Computed values

Formula  Symmetry  Case  Functional  Remark  Result  measured
Cs$_{2}$Zn$_{2}$STe$_{2}$(110) surface  C2/m, No. 12  4.1 Å film  HSE06  -  calculated E$_{gap}$ 3.34 eV  -
CuIn2AsTe2  I-4m2  neutral Cu-on-In antisite, 30-atom cell  HSE06  -  calculated largest gap near E$_{F}$ 0.558 eV; calculated energy gap between occupied and unoccupied states 0.000 eV  -
SrNiF$_{6}$(11$\bar{2}$0) surface  R$\bar{3}$m, No. 166  3.6 Å film  r2SCAN  -  IP 9.07 eV  -
ScIn3AlN5  Imm2  -  r2SCAN  -  V/N 14.2 Å^3/atom  -
SiAsS  P$\bar{1}$, No. 2  atomically thin sheet, 4 layers  revTPSS  doubtful: the cell may not be fully relaxed  IP 5.27 eV  -
Pd$_{3}$Se$_{4}$  R$\bar{3}$m, No. 166  neutral Se on the Pd site (SePd) (next to 6 Se), 28-atom cell, Pd-rich  LDA  doubtful: it includes the strain energy of another functional's geometry  defect formation enthalpy ΔH$_{f}$ 1.83 eV  -
Rb2OsF6  Fm-3m  -  LDA  -  DOS within ~0.2 eV of E$_{F}$ 0.883 states/eV per atom; spin polarization near E$_{F}$ -100 %; largest atomic spin magnetic moment 1.530 μB  -
TiSe$_{2}$  C2/m, No. 12  -  r2SCAN+D3(BJ)  -  a 6.122 Å; lattice constant b 3.532 Å; unit-cell parameter c 6.562 Å  -
Ga$_{5}$Al$_{2}$As$_{7}$  Imm2, No. 44  Zn at the Ga position (ZnGa) (site 3 of 3), 1 in 10  r2SCAN  -  substitution energy 0.88 eV  -
Na3HF2  P-3m1  -  r2SCAN  -  V/N 12.6 Å^3/atom  -
MgCoGa$_{2}$  -  (010) thin film, about 7 Å thick (on the ordered crystal's own axes), with Sn for the outermost Ga  r2SCAN  -  DOS within ~0.2 eV of E$_{F}$ 0.619 states/eV per atom  -
Fe$_{2}$Co$_{3}$Pd$_{3}$  P$\bar{4}$m2, No. 115  Rh at the Co position (RhCo) (next to 2 Co, 4 Fe and 6 Pd), 1 in 12  PBEsol  -  a 3.704 Å; unit-cell parameter c 7.290 Å; doped-site bond distance d$_{avg}$, averaged over the 12 nearest neighbours 2.637 Å; per-atom volume change ΔV/V$_{0}$ 0.981 %  -
BaVAs2O8  C2/m  -  r2SCAN  -  minimum interatomic distance 1.659 Å  -
YNi$_{4}$Al  Cmmm, No. 65  -  r2SCAN  -  a 4.975 Å; lattice constant b 8.380 Å; unit-cell parameter c 3.978 Å  -
MoB$_{3}$  R$\bar{3}$m, No. 166  Al at the B position (AlB), 1 in 24  HSE06  -  DOS within ~0.4 eV of E$_{F}$ 0.097 states/eV per atom  -
SrZnO$_{2}$  Pnma, No. 62  -  HSE03  -  calculated E$_{g}$ (direct) 3.616 eV  SrZnO2 (Pnma): band gap = 3.95 eV (nanostructure, optical absorption edge)
Y$_{2}$PtIn  -  (110) thin film, about 10 Å thick (on the ordered crystal's own axes), with Al for the outermost In  MVS  -  electron work function 3.33 eV  -
Co$_{2}$Pt(100) surface  Pnma, No. 62  5.1 Å film  PBEsol+SOC  -  calculated E$_{gap}$ 0.00 eV  -
Hf$_{4}$NbCN$_{4}$  Cm, No. 8  neutral interstitial O (O$_{i}$), 30-atom cell, from the pure elements  r2SCAN  doubtful  defect formation enthalpy ΔH$_{f}$ -0.68 eV  -
LaY$_{3}$In$_{2}$  Pmc2$_{1}$, No. 26  -  HSE06  doubtful: it includes the strain energy of another functional's geometry  ΔE$_{f}$ -0.47 eV per atom  -
Ti5Sb  Cmmm  (010) surface, 13.0 Å film  LDA  -  electron work function 3.97 eV  -
Cs$_{2}$TiBr$_{5}$I  I4mm, No. 107  -  PBEsol  doubtful  electron band mass 1.77 m_e  -
rocksalt YS  -  -  PET-OMat-S (machine-learned potential)  -  V/N 21.1 Å^3/atom  volume = 20.65 Å³/atom (diffraction)
Au2SnSb  R3m  (11-20) surface, 8.3 Å film  HSE06  -  calculated E$_{gap}$ 0.00 eV  -